CaFe2Si2 in I4/mmm, No. 139, under uniaxial strain of +2% in the [100] direction, other dimensions fixed
functional: SCAN+rVV10
density of states within about 0.2 eV of the Fermi level: 0.409 states/eV per atom
spin polarisation near the Fermi level: 49.37 %
largest spin moment on one atom: 2.199 μB
energy relative to the unstrained cell: 4.360 meV/atom
uniaxial stress, positive in tension: 3.325 GPa

ZnO in F-43m, No. 216, under uniaxial strain of -2.4% in the [110] direction, other dimensions fixed
functional: Tersoff (force field)
lowest optical phonon at the zone centre (negative if imaginary): 663.5 cm⁻¹

Nb4Mo in I4/m, -0.5% biaxial strain in the (001) plane
functional: PET-OMAD-S (machine-learned potential)
energy relative to the unstrained cell: 0.664 meV/atom
mean in-plane stress, positive in tension: -1.250 GPa

β-Mg2Si, P = 1.5 GPa
functional: hybrid DFT (HSE06)
calculated smallest direct gap: 2.761 eV
experimental value: Mg2Si (antifluorite, Fm-3m) at ambient pressure: smallest direct gap = 2.27 eV (E0 transition at k = 0, tentative assignment, electroreflectance)

TlPbGaF6 in P3
functional: DSH
calculated smallest direct gap: 7.398 eV

Ag2Ga2SeTe3 in C2, No. 5
functional: DFT (r2SCAN)
lattice constant a: 13.29 Å
lattice constant b: 6.320 Å
lattice constant c: 6.239 Å
density: 5.812 g/cm³
mean distance to the nearest neighbour: 2.573 Å
β of the conventional cell: 117.0 °

AuB in P-3m1
functional: hybrid DFT (HSE06)
remark: doubtful: it includes the strain energy of another functional's geometry
formation energy: 0.5 eV/atom

Fr2Au6Se3S in Cm, No. 8
functional: DFT (r2SCAN)
longitudinal speed of sound in a polycrystal: 1.507 km/s
transverse speed of sound in a polycrystal: 0.777 km/s
elastic Debye temperature: 81.62 K

RhAl in P4/mmm, No. 123
functional: DFT (r2SCAN)
transverse speed of sound in a polycrystal: 3.603 km/s
elastic Debye temperature: 506.2 K

YScZn2 in Fm-3m, No. 225
functional: vdW-DF3-opt2
volume: 20 Å³/atom

SnI2 in P3m1, No. 156, at the lattice parameters of PbI2
functional: hybrid DFT (HSE06)
calculated smallest direct gap: 2.422 eV
experimental value: SnI2 (layered 2H-PbI2 type (1T) monolayer, P-3m1): band gap = 2.9 eV (monolayer, film, scanning tunnelling spectroscopy)

LaSbO4 in I41/a, No. 88
functional: DFT (PBEsol)
elastic constant C13: 76.12 GPa
elastic constant C33: 167.0 GPa
elastic constant C44: 33.62 GPa
Poisson's ratio (Hill average): 0.388
longitudinal speed of sound in a polycrystal: 5.014 km/s
transverse speed of sound in a polycrystal: 2.148 km/s

TlMgScCl6 in P312
functional: PET-OMat-S (machine-learned potential)
formation energy: -2.0 eV/atom

MgPb2I6 in C2/m, No. 12, +3% [010] uniaxial strain
functional: rVV10
volume: 41 Å³/atom

Sn3Ge4C in P3m1
functional: DFT (PBEsol)
density of states within about 0.2 eV of the Fermi level: 0.132 states/eV per atom

SrPdSb in P-6m2, +3% uniaxial strain along [1-100]
functional: r²SCAN-L
density of states within about 0.2 eV of the Fermi level: 0.544 states/eV per atom
mean Fermi velocity: 5.595 10⁵ m/s
energy relative to the unstrained cell: 6.570 meV/atom
uniaxial stress, positive in tension: 2.411 GPa

CsRbCa2P2 in P4mm, No. 99
functional: DFT (r2SCAN)
remark: without LO-TO splitting
highest zone-center phonon frequency: 246 cm-1

PtAs in P-3m1, No. 164
functional: rev-vdW-DF2
remark: doubtful: it includes the strain energy of another functional's geometry
formation energy: -0.3 eV/atom

Ag3As11 in Cm, -1% biaxial strain in the (001) plane
functional: hybrid DFT (HSE06)
remark: doubtful: a label or description may not fit the structure that was computed
mean in-plane stress, positive in tension: -0.692 GPa

SrHfF6 in Fm-3m, started as R-3
functional: DFT (PBEsol)
formation energy: -3.9 eV/atom

Pb2Si3 in R-3m, No. 166
functional: DFT (r2SCAN)
density of states within about 0.2 eV of the Fermi level: 0.052 states/eV per atom

gamma-TiAl in P4/mmm
functional: DFT (r2SCAN)
density of states within about 0.2 eV of the Fermi level: 0.786 states/eV per atom
mean Fermi velocity: 4.117 10⁵ m/s
shear modulus (Hill average): 77.93 GPa
Young's modulus (Hill average): 192.7 GPa
elastic constant C11: 213.7 GPa
elastic constant C12: 62.67 GPa
experimental value: TiAl (γ, P4/mmm): shear modulus = 75.7 GPa (298 K), Young's modulus = 170 GPa (298 K, approximate)

Ni3Sn in P63/mmc, No. 194, biaxial ε∥ = -0.8%, (10-10) plane
functional: r²SCAN+rVV10
calculated band gap: 0.0 eV
experimental value: unstrained Ni3Sn (P63/mmc): band gap = 0 eV (metallic, no gap)

Ti2V2CN3 in Cmmm, No. 65
functional: r²SCAN+rVV10
calculated band gap: 0.0 eV